Calculated properties

With r2SCAN, from the Fermi surface, we obtain for TaV$_{3}$ intermetallic (Fm-3m) a direction-averaged plasma frequency of 3.76 eV.
With r2SCAN+rVV10, from the Fermi surface, we obtain for CaSn$_{2}$As$_{2}$ (calcium tin arsenide) (R-3m) a direction-averaged plasma frequency of 0.96 eV.
With r2SCAN+rVV10, from the Fermi surface, we obtain for BaPb$_{2}$Bi$_{2}$ intermetallic (I4/mmm) a direction-averaged plasma frequency of 4.11 eV.
Calculations on monoclinic TaTe$_{2}$ (C2/m) with r2SCAN, from the Fermi surface yield a direction-averaged plasma frequency of 2.36 eV. As measured, it has a plasma energy of 2.83 eV (in the basal plane, 300 K, ab-plane reflectance).
Calculations on CoRu$_{3}$ intermetallic (P6$_{3}$/mmc) with r2SCAN, from the Fermi surface yield a direction-averaged plasma frequency of 4.68 eV.
Calculations on BaPdSn (Pnma) with r2SCAN, from the Fermi surface yield a direction-averaged plasma frequency of 2.44 eV.
Calculations on K$_{2}$Ta$_{15}$O$_{32}$ (potassium tantalum oxide) (R-3) with r2SCAN, from the Fermi surface yield a direction-averaged plasma frequency of 0.38 eV.
With r2SCAN, from the Fermi surface, we obtain for WGe$_{2}$ (tungsten germanide) (P6$_{2}$22) a direction-averaged plasma frequency of 1.59 eV.
With r2SCAN, from the Fermi surface, we obtain for LiCa$_{3}$Ga$_{3}$ intermetallic (C2/m) a direction-averaged plasma frequency of 2.78 eV.
With r2SCAN, from the Fermi surface, we obtain for Ti3GeN2 (P63/mmc) a direction-averaged plasma frequency of 3.60 eV.
With r2SCAN, from the Fermi surface, we obtain for Bi2Ta3S6 (P63/mcm) a direction-averaged plasma frequency of 2.48 eV.
Calculations on Co$_{4}$ZnSi$_{3}$ (cobalt zinc silicide) (R3) with r2SCAN, from the Fermi surface yield a direction-averaged plasma frequency of 1.43 eV.
Calculations on TaSe$_{5}$ (tantalum selenide) (Cmcm) with r2SCAN+D4, from the Fermi surface yield a direction-averaged plasma frequency of 3.50 eV.
With r2SCAN, from the Fermi surface, we obtain for MgRhP (magnesium rhodium phosphide) (P2$_{1}$3) a direction-averaged plasma frequency of 2.87 eV.
Calculations on LiNb$_{2}$Ru$_{3}$ intermetallic (P-3m1) with r2SCAN, from the Fermi surface yield a direction-averaged plasma frequency of 4.69 eV.
With r2SCAN, from the Fermi surface, we obtain for ZrTi$_{2}$ intermetallic (P6/mmm) a direction-averaged plasma frequency of 2.65 eV.
Calculations on BiSn$_{3}$Te$_{4}$ (bismuth tin telluride) (R-3m) with r2SCAN+rVV10, from the Fermi surface yield a direction-averaged plasma frequency of 4.56 eV.
Calculations on Pt$_{5}$ZnGe (platinum zinc germanide) (P4/mmm) with r2SCAN, from the Fermi surface yield a direction-averaged plasma frequency of 5.28 eV.
Calculations on cubic perovskite BaNbO3 (Pm-3m) with r2SCAN, from the Fermi surface yield a direction-averaged plasma frequency of 4.69 eV.
With r2SCAN+rVV10, from the Fermi surface, we obtain for KTa$_{2}$Te$_{4}$ (potassium tantalum telluride) (C2/m) a direction-averaged plasma frequency of 1.66 eV.
With r2SCAN, from the Fermi surface, we obtain for Zr$_{2}$NiGe$_{2}$ (zirconium nickel germanide) (C2/m) a direction-averaged plasma frequency of 2.62 eV.
Calculations on Nb$_{5}$Se$_{4}$ (niobium selenide) (I4/m) with r2SCAN, from the Fermi surface yield a direction-averaged plasma frequency of 3.01 eV.
With r2SCAN, from the Fermi surface, we obtain for Sc$_{2}$Cu$_{2}$P$_{3}$ (scandium copper phosphide) (R-3m) a direction-averaged plasma frequency of 3.19 eV.
Calculations on TlHfSe$_{2}$ (thallium hafnium selenide) (R-3m) with r2SCAN+rVV10, from the Fermi surface yield a direction-averaged plasma frequency of 3.97 eV.
Calculations on CsRh$_{4}$Sb$_{12}$ (cesium rhodium antimonide) (Im-3) with r2SCAN, from the Fermi surface yield a direction-averaged plasma frequency of 1.69 eV.
Calculations on Ni$_{5}$Ge (nickel germanide) (Cmme) with r2SCAN, from the Fermi surface yield a direction-averaged plasma frequency of 2.55 eV.
Calculations on GaSn$_{2}$Bi intermetallic (R3m) with r2SCAN, from the Fermi surface yield a direction-averaged plasma frequency of 1.01 eV.
With r2SCAN, from the Fermi surface, we obtain for ZrMoN (P4/nmm) a direction-averaged plasma frequency of 4.99 eV.
Calculations on CaBeP (calcium beryllium phosphide) (P6$_{3}$/mmc) with r2SCAN, from the Fermi surface yield a direction-averaged plasma frequency of 4.23 eV.
With r2SCAN+rVV10, from the Fermi surface, we obtain for In$_{3}$Te$_{2}$Se$_{2}$ (R-3m) a direction-averaged plasma frequency of 3.27 eV.
With r2SCAN, from the Fermi surface, we obtain for YZrSn intermetallic (P4/nmm) a direction-averaged plasma frequency of 2.63 eV.
With r2SCAN, from the Fermi surface, we obtain for Pd4Au (I4/m) a direction-averaged plasma frequency of 5.14 eV.